Computed values

DFT-PBE gives AgO₂Y (P6₃/mmc) (remark: without LO-TO splitting) a highest-frequency Γ mode without LO–TO splitting of 621 cm⁻¹. As measured, C2K2Pd (P-3m1) has a highest zone-centre phonon of 1850 cm⁻¹ (powder, Raman). DFT (LDA) gives C₂K₂Pd (P3̄m1) (remark: without LO-TO splitting) a highest-frequency Γ mode without LO–TO splitting of 1861 cm⁻¹. DFT (LDA) predicts that MgTe₃Zn₂ (Imm2) (remark: without LO-TO splitting) has a highest-frequency Γ mode without LO–TO splitting of 268 cm⁻¹. PET-OMat-S (machine-learned potential) gives O₄SbW (I4₁/a) (remark: without LO-TO splitting) a highest-frequency Γ mode without LO–TO splitting of 639 cm⁻¹. PET-OMAD-S (machine-learned potential) gives MoN₄TaW₂ (P3m1) (remark: without LO-TO splitting) a highest-frequency Γ mode without LO–TO splitting of 726 cm⁻¹. DFT (LDA) predicts that MgZnF4 (Cmmm) (remark: without LO-TO splitting) has a highest-frequency Γ mode without LO–TO splitting of 551 cm⁻¹. PBE+D3(BJ) gives In2PSb (P-4m2) (remark: without LO-TO splitting) a highest-frequency Γ mode without LO–TO splitting of 281 cm⁻¹. DFT (LDA) predicts that Li2TaSbO6 (R3) (remark: without LO-TO splitting) has a highest-frequency Γ mode without LO–TO splitting of 863 cm⁻¹. PET-MAD-S 1.6 (machine-learned potential) gives AsBrHg₂ (P3m1) (remark: without LO-TO splitting) a highest-frequency Γ mode without LO–TO splitting of 201 cm⁻¹. optB88-vdW predicts that GeHfN₂ (P4/mmm) (remark: without LO-TO splitting) has a highest-frequency Γ mode without LO–TO splitting of 401 cm⁻¹. MACE-MPA-0 (machine-learned potential) predicts that MgCo6Sn6 (P6/mmm) (remark: without LO-TO splitting) has a highest-frequency Γ mode without LO–TO splitting of 232 cm⁻¹. DFT-PBE gives AuGaLi₂ (F4̄3m) (5 GPa) (remark: without LO-TO splitting) a highest-frequency Γ mode without LO–TO splitting of 417 cm⁻¹. When unstrained ZnGeAs2 (I-42d) is measured, the highest zone-centre phonon is 276 cm⁻¹ (room-temperature micro-Raman). CHGNet 0.3.0 (machine-learned potential) gives chalcopyrite ZnGeAs2 (I-42d) (-3% uniaxial strain along [001]) (remark: without LO-TO splitting) a highest-frequency Γ mode without LO–TO splitting of 172 cm⁻¹. MACE-MPA-0 (machine-learned potential) predicts that CaHf₂O₆Sr (Pmm2) (remark: without LO-TO splitting) has a highest-frequency Γ mode without LO–TO splitting of 788 cm⁻¹. DFT-PBE gives AlB2-type HfB2 (P6/mmm) (+3% uniaxial strain along [0001], other dimensions held) (remark: without LO-TO splitting) a highest-frequency Γ mode without LO–TO splitting of 807 cm⁻¹. MACE-MPA-0 (machine-learned potential) gives O₅TiW (I4mm) (remark: without LO-TO splitting) a highest-frequency Γ mode without LO–TO splitting of 919 cm⁻¹.